Simulation summary

With r²SCAN+D3(BJ), we obtain for ZnGeTeO₆ (P312) (remark: doubtful: it includes the strain energy of another functional's geometry) a formation energy of -1.5 eV per atom. With PBEsol, we obtain for Ag₂Hg₂P₂Se₃S₅ (P1) (remark: doubtful) an ε∞ (isotropic average) of 8.937 and a static refractive index n(0) averaged over directions of 2.990. Calculations on HfCu2 (P6/mmm) (+2.25% biaxial strain in the (0001) plane, other dimensions held) with PBEsol yield a lowest zone-centre optic mode frequency (negative when imaginary) of 113.9 cm^-1. With PBEsol, we obtain for Co₂Ni₄In₂BC (I4/mmm) a S-wave velocity of the polycrystalline material of 2.857 km s⁻¹ and a θD from elastic constants of 426.2 K. Calculations on As₄S₅ (tetraarsenic pentasulfide) (P2₁/m) (at 1 GPa) with HSE06+D3(BJ) yield a calculated band gap of 2.2 eV. With OFR2, we obtain for MgPt₆Si (P4/mmm) a calculated band gap of 0.0 eV. With mBEEF, we obtain for SrPtZn (P6̄m2) a volume of 24 Å³ per atom. Calculations on MgY2Rh2 (Immm) (at 6 GPa) with PBEsol+DMFT yield a largest long-lived d-shell local moment in the paramagnetic state of 0.009 Bohr magnetons, a largest equal-time local magnetic moment of any d shell of 1.120 Bohr magnetons and a mass enhancement m*/m of 1.029. With HSE06, we obtain for wolframite-type gallium tantalate (P2/c) (+2.4% biaxial strain in the (001) plane, other dimensions held) a calculated band gap of 5.1 eV. As measured, unstrained GaTaO4 (P2/c) has a band gap of 4.61 eV (powder, diffuse reflectance). Calculations on In₂BiSbS₆ (Pmn2₁) with PBEsol yield a lowest zone-centre optic mode frequency (negative when imaginary) of 21.27 cm^-1. Calculations on TaNb₂Mo₃ (Cmmm) with LDA (VWN) yield a density of states N(E) averaged over approximately EF ± 0.2 eV of 0.666 states/eV per atom. Calculations on V₅Au (Cmmm) with PET-MAD-S 1.6 (machine-learned potential) (remark: without LO-TO splitting) yield a highest Γ-point phonon frequency of 289 cm^-1. With rev-vdW-DF2, we obtain for CaBiBS₄ (C2/m) an orientationally averaged effective hole mass (harmonic average) of 0.611 m₀. With rVV10, we obtain for ZrTe (zirconium monotelluride) (P4/nmm) (-1.2% biaxial strain in the (001) plane) a lowest zone-centre optic mode frequency (negative when imaginary) of 70.10 cm^-1. Calculations on InGa3BP5 (R3m) with r²SCAN yield an orientationally averaged effective hole mass (harmonic average) of 0.278 m₀. Calculations on In₂HfN₂ (R3̄m) with BEEF-vdW yield an orientationally averaged effective hole mass (harmonic average) of 0.199 m₀. Calculations on SrCuGa₂Sn (Imm2) (on the lattice of SrAuGa2Sn) with LDA yield a density of states N(E) averaged over approximately EF ± 0.2 eV of 0.352 states/eV per atom. Calculations on MgPtIn (F4̄3m) with LDA yield a volume of 20 Å³ per atom. Calculations on AlInGa₂S₄Se₂ (P1) (+1.6% uniaxial strain along [010]) with r²SCAN yield a ΔE vs. the undeformed cell of 0.873 meV/atom and a uniaxial normal stress (compression negative) of 0.720 GPa. Calculations on YCu3Zn2 (Cmmm) with PET-MAD-S 1.6 (machine-learned potential) yield a B0 of 96 GPa. With SevenNet-0+D3(BJ) (machine-learned potential), we obtain for Ti₂N₂O (I4/mmm) (remark: without LO-TO splitting) a highest Γ-point phonon frequency of 651 cm^-1. Calculations on Ca₂CdSO₆ (R3̄) with PBEsol yield a B0 of 140 GPa. With HSE06, we obtain for Li₄IrO₄ (C2/m) (remark: not the ground state) a maximum local spin moment of 1.464 Bohr magnetons. Calculations on Cs₄BaSr₃Bi₄ (I4̄2m) (+0.8% biaxial strain in the (001) plane) with r²SCANh yield a calculated band gap of 1.4 eV. Calculations on Hf₂ZnAl₃ (R3̄m) with r²SCAN yield a density of states N(E) averaged over approximately EF ± 0.2 eV of 0.388 states/eV per atom. With HSE06, we obtain for RbZnSb (P6̄m2) (on the lattice of KZnSb) a calculated Eg (direct) of 1.326 eV. With PBEsol, we obtain for BaSnPbO₃ (Cc) a static dielectric constant ε0 of 14. With PBEsol, we obtain for MgK2ZnH5F (I4mm) a formation energy of -0.7 eV per atom. With HSE06, we obtain for RbKMgH4 (I4mm) (at 10 GPa) a calculated Eg (direct) of 4.931 eV. With MACE-MPA-0 (machine-learned potential), we obtain for HfTiOS (P3̄m1) a volume of 14 Å³ per atom. Calculations on Zn₃AsBr₃ (Pm) with r²SCAN yield a volume of 27 Å³ per atom. With PBEsol+SOC, we obtain for LaAuInGe₂ (I4̄m2) (on the lattice of LaAuAgGe2) a density of states N(E) averaged over approximately EF ± 0.2 eV of 0.479 states/eV per atom.